Calculated properties

LAK run on Sn₄S₃Se (Amm2), at a pressure of 3 GPa finished: calculated smallest direct gap = 0.966 eV [measured: SnS0.75Se0.25 (alloy, orthorhombic, Pnma): smallest direct gap 1.2 eV (film, UV-Vis transmission)]
HSE06 run on CdZn₄S₂Se₃ (R3m), +2.4% biaxial strain in (0001), no Poisson relaxation finished: calculated smallest direct gap = 2.188 eV, elastic strain energy = 10.88 meV/atom, average in-plane normal stress (+ tensile, − compressive) = 3.308 GPa
HSE06 run on Ba₂Ca₂Hg₂AsPBi₂ (Cm) finished: calculated smallest direct gap = 0.283 eV
optB86b-vdW run on LiNGeO (R-3) finished: calculated smallest direct gap = 1.869 eV
LDA run on Hf₄ZrSe₁₀, two-dimensional (2D) nanosheet, isotropic in-plane strain of +1.5% finished: calculated smallest direct gap = 1.230 eV
optB88-vdW run on NaGeBiTe₃ (P3m1), -1% uniaxial strain parallel to [0001] finished: calculated smallest direct gap = 1.110 eV
r2SCAN run on ScIn₃S₆ (R-3) finished: calculated smallest direct gap = 1.754 eV
WC run on zinc iodide, two-dimensional (2D) nanosheet finished: calculated smallest direct gap = 2.281 eV